DFT results

ordered Cd₀.₇₅Zn₀.₂₅S (space group P4̄3m, no. 215) was studied in Boltzmann equation in r2SCAN, where its ratio of maximum to minimum directional lattice thermal conductivity at room temperature from the Boltzmann transport equation with the r2SCAN functional equals 1.00, its smallest eigenvalue of the κL tensor at room temperature (r2SCAN-BTE) equals 10.66 W/(m K), its mean phonon Γ/ω (r2SCAN, 300 K) equals 0.8 % and its average κL at room temperature (BTE, r2SCAN) equals 10.66 W/(m K).
FeSb₄ (space group C2/m, no. 12) was studied in Boltzmann equation in r2SCAN (remark: without scattering by electrons or spins; metallic, and in good metals electrons carry most of the heat; the lattice part leaves out scattering by electrons, so may be too high), where its ratio of maximum to minimum directional lattice thermal conductivity at room temperature from the Boltzmann transport equation with the r2SCAN functional equals 1.43, its smallest eigenvalue of the κL tensor at room temperature (r2SCAN-BTE) equals 5.66 W/(m K) and its r2SCAN direction-averaged lattice thermal conductivity κL at room temperature equals 6.99 W/(m K).
ordered Cd₀.₅Zn₀.₅GeAs₂ (space group I4̄, no. 82) was studied in Boltzmann equation in r2SCAN+rVV10, where its ratio of maximum to minimum directional lattice thermal conductivity at room temperature from the Boltzmann transport equation with the r2SCAN functional equals 1.02, its smallest eigenvalue of the κL tensor at room temperature (r2SCAN-BTE) equals 9.93 W/(m K), its mean relative phonon linewidth at room temperature (dispersion-corrected r2SCAN) equals 1.1 % and its average κL at room temperature (BTE, r2SCAN) equals 9.99 W/(m K).
CaGd₄ON₄ (space group I4/m, no. 87) was studied in Boltzmann equation in r2SCAN (remark: without scattering by spins), where its ratio of maximum to minimum directional lattice thermal conductivity at room temperature from the Boltzmann transport equation with the r2SCAN functional equals 1.13, its smallest eigenvalue of the κL tensor at room temperature (r2SCAN-BTE) equals 7.59 W/(m K) and its average κL at room temperature (BTE, r2SCAN) equals 7.91 W/(m K).
Gd₃AlO₆ (space group Cmc2₁, no. 36) was studied in Boltzmann equation in r2SCAN (remark: without scattering by spins), where its ratio of maximum to minimum directional lattice thermal conductivity at room temperature from the Boltzmann transport equation with the r2SCAN functional equals 1.64, its smallest eigenvalue of the κL tensor at room temperature (r2SCAN-BTE) equals 3.71 W/(m K), its average κL at room temperature (BTE, r2SCAN) equals 4.79 W/(m K) and its r2SCAN orientationally averaged lattice thermal conductivity κ_lat for 20 nm grains at room temperature equals 1.93 W/(m K).
MgHg₂Te₃ (space group Cc, no. 9) was studied in Boltzmann equation in r2SCAN+rVV10, where its ratio of maximum to minimum directional lattice thermal conductivity at room temperature from the Boltzmann transport equation with the r2SCAN functional equals 1.25, its smallest eigenvalue of the κL tensor at room temperature (r2SCAN-BTE) equals 0.40 W/(m K), its average phonon linewidth-to-frequency ratio at room temperature from the Boltzmann transport equation with r2SCAN equals 7.57 % and its average κ_lat (r2SCAN+vdW, 300 K) equals 0.438 W/(m K).
FeRh₂Se₄ (space group C2/m, no. 12) was studied in Boltzmann equation in r2SCAN (remark: without scattering by spins), where its ratio of maximum to minimum directional lattice thermal conductivity at room temperature from the Boltzmann transport equation with the r2SCAN functional equals 2.91, its smallest eigenvalue of the κL tensor at room temperature (r2SCAN-BTE) equals 1.39 W/(m K) and its average κL at room temperature (BTE, r2SCAN) equals 2.96 W/(m K).
CdZnPb2As4 (space group I-4) was studied in Boltzmann equation in r2SCAN+rVV10 (remark: without scattering by electrons; metallic, and in good metals electrons carry most of the heat; the lattice part leaves out scattering by electrons, so may be too high), where its ratio of maximum to minimum directional lattice thermal conductivity at room temperature from the Boltzmann transport equation with the r2SCAN functional equals 1.11, its smallest eigenvalue of the κL tensor at room temperature (r2SCAN-BTE) equals 7.32 W/(m K) and its average κL at room temperature (BTE, r2SCAN) equals 7.87 W/(m K).
SrIn₂As₂ (space group P6₃/mmc, no. 194) was studied in Boltzmann equation in r2SCAN (remark: without scattering by electrons), where its ratio of maximum to minimum directional lattice thermal conductivity at room temperature from the Boltzmann transport equation with the r2SCAN functional equals 1.36, its smallest eigenvalue of the κL tensor at room temperature (r2SCAN-BTE) equals 4.08 W/(m K) and its r2SCAN direction-averaged lattice thermal conductivity κL at room temperature equals 5.07 W/(m K).
Within Boltzmann equation in r2SCAN, cubic boron arsenide (space group F4̄3m, no. 216) is found to have a ratio of maximum to minimum directional lattice thermal conductivity at room temperature from the Boltzmann transport equation with the r2SCAN functional of 1.00, a smallest eigenvalue of the κL tensor at room temperature (r2SCAN-BTE) of 1408.43 W/(m K), a mean phonon Γ/ω (r2SCAN, 300 K) of 0.0 % and an average κL at room temperature (BTE, r2SCAN) of 1408.43 W/(m K). Experimentally, BAs (F-43m) has a thermal conductivity of 2400 W/(m K) (295 K, nanosecond TDTR with no transducer).
CuIn₂AsTe₂ (space group I4̄m2, no. 119) was studied in Boltzmann equation in r2SCAN (remark: without scattering by electrons), where its ratio of maximum to minimum directional lattice thermal conductivity at room temperature from the Boltzmann transport equation with the r2SCAN functional equals 1.44, its smallest eigenvalue of the κL tensor at room temperature (r2SCAN-BTE) equals 6.75 W/(m K) and its average κL at room temperature (BTE, r2SCAN) equals 8.75 W/(m K).
BaSnP (space group P4/nmm, no. 129) was studied in Boltzmann equation in r2SCAN (remark: without scattering by electrons; metallic, and in good metals electrons carry most of the heat; the lattice part leaves out scattering by electrons, so may be too high), where its ratio of maximum to minimum directional lattice thermal conductivity at room temperature from the Boltzmann transport equation with the r2SCAN functional equals 1.24, its smallest eigenvalue of the κL tensor at room temperature (r2SCAN-BTE) equals 0.84 W/(m K) and its r2SCAN direction-averaged lattice thermal conductivity κL at room temperature equals 0.913 W/(m K).
Within Boltzmann equation in r2SCAN+rVV10, Ga₄GeSb₂Te (space group I4̄2m, no. 121) is found to have a ratio of maximum to minimum directional lattice thermal conductivity at room temperature from the Boltzmann transport equation with the r2SCAN functional of 1.14, a smallest eigenvalue of the κL tensor at room temperature (r2SCAN-BTE) of 12.33 W/(m K), a mean relative phonon linewidth at room temperature (dispersion-corrected r2SCAN) of 0.8 % and an average κL at room temperature (BTE, r2SCAN) of 13.46 W/(m K).
Within Boltzmann equation in r2SCAN+rVV10, Th6PtC4 (space group Cmcm) (remark: without scattering by electrons; metallic, and in good metals electrons carry most of the heat; the lattice part leaves out scattering by electrons, so may be too high) is found to have a ratio of maximum to minimum directional lattice thermal conductivity at room temperature from the Boltzmann transport equation with the r2SCAN functional of 2.05, a smallest eigenvalue of the κL tensor at room temperature (r2SCAN-BTE) of 2.28 W/(m K) and an average κ_lat (r2SCAN+vdW, 300 K) of 3.2 W/(m K).
Ba₂Zn₂Sb₂O (space group P6₃/mmc, no. 194) was studied in Boltzmann equation in r2SCAN+rVV10, where its ratio of maximum to minimum directional lattice thermal conductivity at room temperature from the Boltzmann transport equation with the r2SCAN functional equals 1.30, its smallest eigenvalue of the κL tensor at room temperature (r2SCAN-BTE) equals 2.79 W/(m K), its mean relative phonon linewidth at room temperature (dispersion-corrected r2SCAN) equals 1.6 % and its average κL at room temperature (BTE, r2SCAN) equals 3.35 W/(m K).
Within Boltzmann equation in r2SCAN, CeOs₄B₄ (space group P4₂/n, no. 86) (remark: without scattering by electrons or spins) is found to have a ratio of maximum to minimum directional lattice thermal conductivity at room temperature from the Boltzmann transport equation with the r2SCAN functional of 1.96, a smallest eigenvalue of the κL tensor at room temperature (r2SCAN-BTE) of 12.12 W/(m K) and a r2SCAN direction-averaged lattice thermal conductivity κL at room temperature of 16.0 W/(m K).
Mg3IrO6 (space group R-3) was studied in Boltzmann equation in r2SCAN (remark: without scattering by spins), where its ratio of maximum to minimum directional lattice thermal conductivity at room temperature from the Boltzmann transport equation with the r2SCAN functional equals 1.09, its smallest eigenvalue of the κL tensor at room temperature (r2SCAN-BTE) equals 5.12 W/(m K) and its r2SCAN direction-averaged lattice thermal conductivity κL at room temperature equals 5.43 W/(m K).
Within Boltzmann equation in r2SCAN+rVV10, ordered CdSnSb₁.₅P₀.₅ (space group C2, no. 5) (remark: without scattering by electrons) is found to have a ratio of maximum to minimum directional lattice thermal conductivity at room temperature from the Boltzmann transport equation with the r2SCAN functional of 1.04, a smallest eigenvalue of the κL tensor at room temperature (r2SCAN-BTE) of 4.29 W/(m K) and an average κL at room temperature (BTE, r2SCAN) of 4.38 W/(m K).
Within Boltzmann equation in r2SCAN, MgZn₂Te₃ (space group Cc, no. 9) is found to have a ratio of maximum to minimum directional lattice thermal conductivity at room temperature from the Boltzmann transport equation with the r2SCAN functional of 1.10, a smallest eigenvalue of the κL tensor at room temperature (r2SCAN-BTE) of 11.57 W/(m K), a mean phonon Γ/ω (r2SCAN, 300 K) of 1.0 % and an average κL at room temperature (BTE, r2SCAN) of 12.03 W/(m K).
Within Boltzmann equation in r2SCAN, M-type GdTaO4 (space group C2/c) (remark: without scattering by spins) is found to have a ratio of maximum to minimum directional lattice thermal conductivity at room temperature from the Boltzmann transport equation with the r2SCAN functional of 1.46, a smallest eigenvalue of the κL tensor at room temperature (r2SCAN-BTE) of 4.36 W/(m K), an average κL at room temperature (BTE, r2SCAN) of 5.49 W/(m K) and a r2SCAN orientationally averaged lattice thermal conductivity κ_lat for 20 nm grains at room temperature of 2.81 W/(m K).
Ca3Ag2Zn2P4 (space group P-3m1) was studied in Boltzmann equation in r2SCAN (remark: without scattering by electrons), where its ratio of maximum to minimum directional lattice thermal conductivity at room temperature from the Boltzmann transport equation with the r2SCAN functional equals 1.77, its smallest eigenvalue of the κL tensor at room temperature (r2SCAN-BTE) equals 1.45 W/(m K) and its r2SCAN direction-averaged lattice thermal conductivity κL at room temperature equals 2.19 W/(m K).
MnIrO₄ (space group I4₁md, no. 109) was studied in Boltzmann equation in r2SCAN (remark: without scattering by spins), where its ratio of maximum to minimum directional lattice thermal conductivity at room temperature from the Boltzmann transport equation with the r2SCAN functional equals 1.22, its smallest eigenvalue of the κL tensor at room temperature (r2SCAN-BTE) equals 43.79 W/(m K) and its average κL at room temperature (BTE, r2SCAN) equals 47.00 W/(m K).
Within Boltzmann equation in r2SCAN+rVV10, Cu₂BeSnTe₄ (space group I4̄, no. 82) is found to have a ratio of maximum to minimum directional lattice thermal conductivity at room temperature from the Boltzmann transport equation with the r2SCAN functional of 1.17, a smallest eigenvalue of the κL tensor at room temperature (r2SCAN-BTE) of 8.34 W/(m K), a mean relative phonon linewidth at room temperature (dispersion-corrected r2SCAN) of 1.0 % and an average κL at room temperature (BTE, r2SCAN) of 9.31 W/(m K).
PbFCl-type barium fluoride bromide was studied in Boltzmann equation in r2SCAN, where its ratio of maximum to minimum directional lattice thermal conductivity at room temperature from the Boltzmann transport equation with the r2SCAN functional equals 1.53, its smallest eigenvalue of the κL tensor at room temperature (r2SCAN-BTE) equals 1.73 W/(m K), its mean phonon Γ/ω (r2SCAN, 300 K) equals 2.5 % and its average κL at room temperature (BTE, r2SCAN) equals 2.35 W/(m K).